DFT results

When the strontium silver antimonide SrAg4Sb2 (R-3m) (+1% uniaxial strain along [11-20]) is calculated with HSE06, the computed band gap is 0.00 eV.
We ran vdW-DF3-opt1 on Ta2MoCB2 (Pm) and found that its density of states N(E) averaged over approximately EF ± 0.2 eV is 0.370 states/eV per atom.
We ran r2SCAN-L on the yttrium rhodium nickel boride YRh2NiB (P4/mmm) (-1% uniaxial strain along [100]) and found that its density of states N(E) averaged over approximately EF ± 0.2 eV is 0.071 states/eV per atom, its elastic strain energy is 1.224 meV per atom and its uniaxial stress (tension positive) is -2.810 GPa.
When α-quartz GeO2 is calculated with rigid-ion Morse (force field), the atomic volume is 16.6 Å3/atom. When it is measured, the volume is 13.53 Å³/atom (diffraction).
We ran HSE06 on the manganese tin fluoride MnSnF6 (P-1) (on the lattice of CuSnF6) and found that its magnetic moment is 0.62 μ_B/atom.
We ran HISS on Sn6SiO8 (F-43m) (at 10 GPa) (remark: without LO-TO splitting) and found that its highest Γ-point phonon frequency is 960 cm-1.
We ran r2SCAN on ZrTiAg (I4mm) and found that its density of states N(E) averaged over approximately EF ± 0.2 eV is 0.603 states/eV per atom and its average electron speed at the Fermi level is 3.513 10⁵ m/s.
We ran HSE06 on the manganese molybdenum sulfide Mn3MoS8 (R-3m) and found that its computed band gap is 0.00 eV.
When V5Mo3 (Cmmm) is calculated with r2SCAN, the density of states N(E) averaged over approximately EF ± 0.2 eV is 1.055 states/eV per atom.
When Ir4Cu3 (R3) is calculated with HSE06, the ΔEf is 0.14 eV per atom.
When Fe2CrCSn (P4/mmm) (-1.5% uniaxial strain along [001]) is calculated with r2SCAN+rVV10, the density of states N(E) averaged over approximately EF ± 0.2 eV is 0.666 states/eV per atom, the spin polarisation of the electronic states near the Fermi level is -33.49 % and the largest local magnetic moment (spin contribution) is 2.408 μ_B.
We ran HSE06 on CN (Pnnm) (+1% biaxial strain in the (010) plane, other dimensions held) and found that its computed smallest valence-to-conduction band gap at the same k-point is 5.851 eV.